| compound | symmetry | functional | result | experimental value |
|---|---|---|---|---|
| rubidium indium sulfide RbInS2 | No. 15 | PBE+D3 | lattice constant a 11.100 Å; lattice constant b 11.100 Å; lattice constant c 15.651 Å; cell angle β 100.22 degrees | a = 11.065, b = 11.064, c = 15.58 Å (single crystal, 153 K, single-crystal X-ray diffraction, on the paper's own axes) |
| cadmium telluride CdTe | - | vdW-DF2 | elastic constant C33 37.9 GPa; elastic constant C44 15.4 GPa; elastic constant C66 15.4 GPa | C44 20.18 GPa (zinc blende, 298 K) |
| chalcopyrite LiGaTe2 | I-42d | AM05 | energy of formation -0.59 eV per atom | - |
| GaV4S8 | F-43m | r2SCAN+rVV10 | net moment 0.38 μB per atom | saturation moment per atom 0.062 μB |
| CsYZnSe3 | Cmcm | MS2 | computed band gap 2.53 eV | band gap 2.41 eV ((010) face, optical) |
| sulvanite Cu3VS4 | P-43m | HSEsol | energy of formation -0.73 eV per atom | - |
| B20 CoSi | No. 198 | r2SCAN+D4 | spin moment of Co 0.00 μB | - |
| Ti2Ga intermetallic | No. 194 | revPBE | net moment 0.00 μB per atom | - |